First-principles data

zincblende germanium carbide in F-43m, no. 216, (001) plane strained biaxially by +3% by GFN1-xTB (tight binding) → hole mass (harmonic mean over directions) 0.460 m_e, energy relative to the unstrained cell 19.12 meV/atom, mean in-plane stress, positive in tension 7.959 GPa
Mg2SrN2 in P-3m1, no. 164, (0001) plane strained biaxially by -3.6% by DFT-LDA → calculated band gap 1.7 eV
zircon-type ZrSiO4, +3% biaxial strain in (100), no Poisson relaxation by PW91 → hole mass (harmonic mean over directions) 2.507 m_e
MoPt2-type Ni2V by PET-OMAD-S (machine-learned potential) → volume 11 Å³/atom [measured: volume = 11.57 Å³/atom (diffraction)]
CuAlTe2 in I-42d, +2.4% uniaxial strain along [110], other dimensions held by GGA-PBEsol → calculated smallest direct gap 1.105 eV [measured: unstrained CuAlTe2 (I-42d): band gap = 2.06 eV]
VHfBa2S6 in P-3m1, no. 164 by PET-OMat-S (machine-learned potential) → formation energy -1.6 eV/atom
GeSi2C2Sn in Imm2, no. 44, uniaxial strain ∥ [010]: +1%, transverse dimensions constant by GGA-PBEsol → calculated band gap 0.0 eV
Sn3VS8 in P2/m, no. 10, uniaxial strain ε = +1.5% along [100] by PBE+D3(BJ) → lattice constant a 6.397 Å, lattice constant b 3.559 Å, lattice constant c 11.15 Å, density 4.341 g/cm³, mean distance to the nearest neighbour 2.493 Å, shortest distance from S to its first shell of neighbours 2.374 Å
stannous sulfide (SnS) in Fm-3m, no. 225, cell parameters taken from PbS by SevenNet-l3i5 (machine-learned potential) → shear modulus (Hill average) 20.74 GPa, Young's modulus (Hill average) 52.93 GPa, elastic constant C11 83.29 GPa, elastic constant C12 17.50 GPa, elastic constant C44 15.09 GPa, Poisson's ratio (Hill average) 0.276 [measured: unstrained SnS (Pnma): shear modulus = 14.5 GPa (ultrasonic pulse echo), Young's modulus = 39.6 GPa (ultrasonic pulse echo), Poisson's ratio = 0.37 (ultrasonic pulse echo)]
IrMo3O8 in R-3, no. 148, (0001) plane strained biaxially by -1.6% by DFT-LDA → density of states within about 0.4 eV of the Fermi level 0.604 states/eV per atom, spin polarisation near the Fermi level 16.67 %, largest spin moment on one atom 0.927 μB
Sb2PAs in R3m, no. 160 by GGA-PBE → formation energy 0.2 eV/atom
LiInO in P4/mmm, no. 123 by GGA-PBEsol (remark: without LO-TO splitting) → highest zone-center phonon 368 cm-1
InGaSe2, sheet, +0.75% biaxial strain in its plane by HSE06+D3(BJ) → calculated band gap 2.4 eV
L12 Pt3Al by r2SCAN meta-GGA → volume 15 Å³/atom
ZrHf2C3 in Immm, no. 71 by PET-OMAD-S (machine-learned potential) → volume 12 Å³/atom
In3PAs2 in Imm2, no. 44 by GGA-PBEsol (remark: doubtful) → shear modulus (Hill average) 26.15 GPa, Young's modulus (Hill average) 68.36 GPa, Poisson's ratio (Hill average) 0.307, Vickers hardness (empirical estimate) 3.949 GPa, longitudinal speed of sound in a polycrystal 4.197 km/s, transverse speed of sound in a polycrystal 2.215 km/s
NiRu5 in P-6m2, no. 187, cell parameters taken from Ru5Rh by GGA-PBEsol → mean distance to the nearest neighbour 2.625 Å, mean distance from the Ni site to its 12 nearest neighbours 2.651 Å
tetrafluorogermane (GeF4) in I4/mmm, no. 139 by PBE+D3(BJ) → lowest optical phonon at the zone centre (negative if imaginary) 116.1 cm⁻¹, mean electronic relative permittivity 2.257, long-wavelength refractive index (mean over directions) 1.502, birefringence (extraordinary less ordinary index) -0.040
MoAl2O6 in P4_2/mnm, no. 136 by r2SCAN meta-GGA → bulk modulus 234 GPa
InBSb2 in R3m by LAK → formation energy 0.3 eV/atom
SnSb2S2Te2, sheet, +1% biaxial strain in its plane by PET-OMAD-S (machine-learned potential) → energy relative to the unstrained cell 0.727 meV/atom, mean in-plane stress, positive in tension 0.555 N/m
ReW2NbTe8 in Pmm2, no. 25 by rev-vdW-DF2 → density 8.924 g/cm³, mean distance to the nearest neighbour 2.738 Å, lattice constant a 3.565 Å, lattice constant b 14.13 Å, lattice constant c 6.158 Å, mean distance from the Te site to its 3 nearest neighbours 2.750 Å
BiPb11 in Pmm2, no. 25, uniaxial strain ε = +0.8% along [001] by GGA-PBEsol → density 11.52 g/cm³
copper(I) chromite (CuCrO2) in C2/m, no. 12, (001) plane strained biaxially by -1% by PW91 → calculated band gap 1.4 eV [measured: unstrained CuCrO2 (R-3m): band gap = 3.2 eV]
Li4SnSiP4 in Amm2 by GGA-PBEsol → volume 18 Å³/atom
Co2MoHfSi2 in Pmn2_1, no. 31 by MACE-MPA-0 (machine-learned potential) → bulk modulus 220 GPa
BiHg2K2Sb in P-6m2, no. 187 by WC → calculated band gap 0.0 eV
BiBa2SbO6 in P4/mmm, no. 123 by CHGNet 0.3.0 (machine-learned potential) → lowest optical phonon at the zone centre (negative if imaginary) -194.0 cm⁻¹
BiScO3 in Pm-3m, on the lattice of BiRuO3 by GGA-PBEsol → mean distance to the nearest neighbour 2.127 Å, mean distance from the Sc site to its 6 nearest neighbours 1.964 Å
wurtzite AlAs in P63mc by GGA-PBEsol → bulk modulus 72 GPa [measured: AlAs (zincblende, F-43m): bulk modulus = 77 GPa]
SnSi3O8 in Fmm2, on the lattice of GeSi3O8 by PBE+rVV10L → calculated band gap 3.3 eV
In2GaAl2Sb5 in Imm2 by PET-OMat-S (machine-learned potential) (remark: without LO-TO splitting) → highest zone-center phonon 296 cm-1